First-principles data

crystal	symmetry	system	functional	result	measured
Fe1 O4 Sb1	I4<sub>1</sub>md	-	PBE+U	formation energy -1.84 eV/atom	-
HfWO4	Cmmm	-3% uniaxial strain along [001]	PBE	volume 12.1 Å³/atom	-
ordered Zr<sub>0.5</sub>Ti<sub>0.5</sub>N	P2/m	+2.4% uniaxial strain along [001]	optB86b-vdW	density of states within about 0.4 eV of the Fermi level 0.385 states/eV per atom	-
Pd1 Pt1 S2 Se2	-	two-dimensional crystal, +1.6% biaxial strain in its plane	AM05	electron effective mass 0.60 m_e	-
ordered ScIn<sub>0.5</sub>Al<sub>0.5</sub>O<sub>3</sub>	R3	at 6 GPa	r²SCAN+D3(BJ)-ATM	mean electronic relative permittivity 4.071; long-wavelength refractive index (mean over directions) 2.018; birefringence (extraordinary less ordinary index) -0.059	-
VSSe	P63mc	on the lattice of MoSSe	PBE+D3(BJ)	density of states within about 0.2 eV of the Fermi level 0.419 states/eV per atom; spin polarisation near the Fermi level -27.71 %; largest spin moment on one atom 0.768 μB	-
InAl2AsP2	Cm	-	HSE06@PBE	theoretical band gap 2.23 eV	-
tetragonal perovskite BaTiO<sub>3</sub>	-	+1% biaxial strain in the (100) plane	r²SCAN+SOC	volume 13.1 Å³/atom	unstrained BaTiO3 (P4mm): volume = 12.86 Å³/atom (diffraction)
La2Sb	I4/mmm	+1.6% biaxial strain in the (001) plane	PBEsol	strain normal to the (001) plane -1.004 %	-
C2 Cr1 Mo1	R-3m	-	PBE	density of states within about 0.2 eV of the Fermi level 0.521 states/eV per atom; mean Fermi velocity 3.765 10⁵ m/s; spin polarisation near the Fermi level 28.36 %; largest spin moment on one atom 1.643 μB	-
Co3 Pd1	C2/m	-0.75% biaxial strain in the (001) plane	MEAM (force field)	energy relative to the unstrained cell 2.318 meV/atom; mean in-plane stress, positive in tension -4.209 GPa	-
In7 P3 Sb4	Imm2	+0.5% uniaxial strain along [100]	PBE	volume 32.0 Å³/atom	-
cubic ZrAl<sub>3</sub>	-	-	PBE	density of states within about 0.2 eV of the Fermi level 0.457 states/eV per atom; mean Fermi velocity 7.057 10⁵ m/s; shear modulus (Hill average) 65.85 GPa; Young's modulus (Hill average) 162.9 GPa; elastic constant C11 178.1 GPa; elastic constant C12 65.57 GPa	ZrAl3 (I4/mmm): Young's modulus = 200 GPa (295 K, Berkovich nanoindentation)
W2CrO9	P4/mmm	on the lattice of W2MoO9	LAK	magnetic moment 0.01 μB/atom	-
Mg1 Te1	F-43m	-	PBE0@PBE	theoretical band gap 4.04 eV	band gap = 3.5 eV (quoted in the Experimental column of Table 1)
O6 Pb2 Ta1 Y1	Amm2	+4.5% uniaxial strain along [010], other dimensions held	PBE	theoretical band gap 2.86 eV	-